First-principles data

| Formula | Symmetry | System | experiment | Method | Remark | Result |
|---|---|---|---|---|---|---|
| FeGa | Cmcm | - | - | DFT (r2SCAN) | not the ground state | lowest optical phonon at the zone centre (negative if imaginary) 76.46 cm⁻¹ |
| CsHgNaS₂ | I4̄m2 | - | - | DFT-PBEsol | - | elastic constant C13 13.28 GPa; elastic constant C33 33.17 GPa; elastic constant C44 8.68 GPa; Poisson's ratio (Hill average) 0.272; longitudinal speed of sound in a polycrystal 2.818 km/s; transverse speed of sound in a polycrystal 1.576 km/s |
| AuGaTi | F4̄3m | - | - | r2SCAN-L | - | hole mass (harmonic mean over directions) 0.938 m_e |
| AgAsO₂ | P2₁/m | - | - | DFT-PBEsol | - | mean distance from Ag to its 2 nearest neighbours 2.119 Å |
| HgSe | P4₂/mnm | - | HgSe (F-43m): volume = 28.15 Å³/atom (diffraction) | MS0 | - | volume 30.8 Å³ per atom |
| Pt₄Ti₃ | I4/mmm | -0.8% uniaxial strain along [100] | - | DFT-PBEsol | - | density of states within about 0.2 eV of the Fermi level 0.802 states/eV per atom; energy relative to the unstrained cell 0.167 meV/atom; uniaxial stress, positive in tension -0.409 GPa |
| CrF₆Pb | R3̄ | on the lattice of PbMoF6 | - | optB86b-vdW | - | net moment 0.25 μB per atom |
| AlAuS₂ | Pccm | - | - | PET-OMat-S+D3(BJ) (machine-learned potential) | - | energy of formation -0.74 eV per atom |
| La₄N₂Te₃ | C2/c | - | - | DFT (r2SCAN) | - | mean electron mass 0.88 electron masses |
| SiH3Br | Cmc21 | at 1 GPa | - | HSE06+D3 | - | longest distance from Br to its first shell of neighbours 2.240 Å; change in volume -11.81 % |
| Ga₃Mg₃O₁₄Si₂Ta | P321 | - | - | r2SCAN+D3(BJ) | - | lowest optical phonon at the zone centre (negative if imaginary) -152.6 cm⁻¹; mean electronic relative permittivity 3.320; long-wavelength refractive index (mean over directions) 1.822; birefringence (extraordinary less ordinary index) 0.080 |
| Nb3WO8 | Pm-3m | +1.6% uniaxial strain along [111] | - | hybrid DFT (HSE06) | - | lowest optical phonon at the zone centre (negative if imaginary) -463.9 cm⁻¹ |